At the r2SCAN level, tetragonal Co-Ir compound CoIr3 (I4/mmm, #139) (remark: doubtful) shows a mean atomic volume of 13.6 Å³/atom.
According to r2SCAN, hexagonal iron palladium sulfide FePdS2 (P-6m2, #187) (uniaxial strain ε = -2% along [0001]) (remark: doubtful) has a mean atomic volume of 15.9 Å³/atom.
According to r2SCAN, orthorhombic Pb3Zn2S2Te3 (Imm2, #44) has a mean atomic volume of 34.0 Å³/atom.
At the PBEsol level, Y4Co2Sn5 (C2/m) (+0.5% biaxial strain in the (010) plane) shows a mean atomic volume of 22.6 Å³/atom.
At the r2SCAN level, cubic chromium bismuth oxide CrBiO3 (Pm-3m, #221) shows a mean atomic volume of 11.4 Å³/atom. Experiment gives CrBiO3 (C2/c) a volume of 11.78 Å³/atom (7 K, diffraction).
According to EAM (force field), orthorhombic Ti-Ta-Co compound TiTaCo (Fmmm, #69) has a mean atomic volume of 15.6 Å³/atom.
At the r2SCAN level, monoclinic ordered InP0.5As0.5 (Pm, #6) ((100)-plane biaxial strain: +1.5%) shows a mean atomic volume of 27.6 Å³/atom.
According to r2SCAN, MgHg5Te6 (P3m1) has a mean atomic volume of 35.3 Å³/atom.